DFT results

Formula  Symmetry  Case  Theory  Remark  Result  measured
SrRuIrO6  P312  -  DFT-PBEsol  -  density of electronic states g(E) within roughly 0.2 eV on either side of the Fermi level 0.461 states/eV per atom; spin polarisation in the vicinity of the Fermi level 45.15 %; shear modulus (VRH average) 37.24 GPa; E_Hill 99.25 GPa; elastic modulus C11 219.0 GPa; elastic modulus C12 141.4 GPa  -
YZrSnC  P63mc  -  DFT-PBEsol  -  ρ(300 K) 17.7 μΩ cm  -
Mg3Cu2In  P4/mmm  -  MACE-MPA-0 (machine-learned potential)  without LO-TO splitting  top zone-centre optical mode 244 cm^-1  -
SrMgSn3  I-4m2  -  SevenNet-0 (machine-learned potential)  -  bulk elastic modulus 29 GPa  -
ordered Zn0.5Cd0.5O  P-4m2  -  DFT-r2SCAN  -  formation energy referenced to the F-43m phases of ZnO and CdO 23.57 meV per atom  -
RbHS  Cmcm  at 4.5 GPa  DFT-PBEsol  without LO-TO splitting  top zone-centre optical mode 2567 cm^-1  -
Ta4RhAu3  I4/mmm  -  DFT-r2SCAN  -  volume per atom 16.7 Å^3/atom  -
KLaF4  P4/mmm  lattice parameters set to RbLaF4 values  AM05  -  theoretical band gap 6.37 eV  -
Pb2AlTaO6  Fm-3m  biaxially strained by -2% in the (001) plane  DFT-r2SCAN  -  theoretical smallest direct gap 3.020 eV  -
BeZn3STe3  R3m  -  r²SCAN+D3(BJ)-ATM  -  hole effective mass mh* harmonically averaged over directions 0.341 m_e  -
Hf2ZrIn3  Cmmm  -  DFT-r2SCAN  -  density of electronic states g(E) within roughly 0.2 eV on either side of the Fermi level 0.552 states/eV per atom  -
NiYScSiO6  R3  -  PBEsol+U  -  maximum atom-resolved spin moment 1.730 μ_B  -
ZrSiO4  P63mc  -  MACE-MPA-0 (machine-learned potential)  -  volume per atom 24.2 Å^3/atom  ZrSiO4 (I41/amd): volume 10.94 Å³/atom (diffraction)
Ti3InC2 MAX phase  -  -  DFT-PBEsol  -  ρ(300 K) 13.6 μΩ cm  -
L12 Pt3In  Pm-3m  +0.75% uniaxial strain along [111]  PET-OMAD-S (machine-learned potential)  -  lowest optical phonon frequency at Γ (imaginary shown as negative) 105.0 cm^-1  -
Cu2CdPbS2Te2  Fmm2  at 2 GPa  DFT-PBEsol  -  volume per atom 24.8 Å^3/atom  -